First-principles data

EV93 predicts that the (110) surface of TiAuCuIn in F-43m (9.0 Å film) has a DOS near E<sub>F</sub> (about ±0.2 eV) of 0.632 states/eV per atom.

HSE06 predicts that the (110) surface of TiNb2CN2 in I4/mmm (6.5 Å film) (remark: doubtful: it includes the strain energy of another functional's geometry) has a surface formation energy of 1.57 J m⁻².

PBEsol predicts that ScHfAu4 in P4/mmm (remark: without LO-TO splitting) has an ω<sub>max</sub>(Γ) of 242 cm-1.

SCAN0 gives 2H-tungsten(IV) sulfide in P6<sub>3</sub>/mmc a calculated largest eigenvalue gap in the neighborhood of the Fermi level of 2.362 eV and a calculated energy gap between occupied and unoccupied states of 2.362 eV. In the lab, it shows a band gap of 1.4 eV (layered van der Waals crystal, 300 K, ionic liquid-gated ambipolar transistor transfer curves).

HSE06 gives a film with its surfaces parallel to the (100) planes of Sc<sub>2</sub>Pt<sub>5</sub>Zn (about 8 Å thick (on the ordered crystal's own axes)) a DOS near E<sub>F</sub> (about ±0.2 eV) of 0.271 states/eV per atom.

MS-B86bl predicts that the (100) surface plane of CrIr<sub>2</sub>Rh in Ama2 (8.5 Å film) (remark: doubtful: it includes the strain energy of another functional's geometry) has a surface formation energy of 2.55 J m⁻².

r2SCAN predicts that the (001) surface plane of RuNi<sub>4</sub> in Immm (18.6 Å film) has a surface formation energy of 2.43 J m⁻².

LDA gives neutral In on the Ti site (6-fold site) in Ti<sub>3</sub>InN<sub>2</sub> in P6<sub>3</sub>/mmc (48-atom cell, from the pure elements) (remark: doubtful: it includes the strain energy of another functional's geometry) a formation energy of 6.90 eV.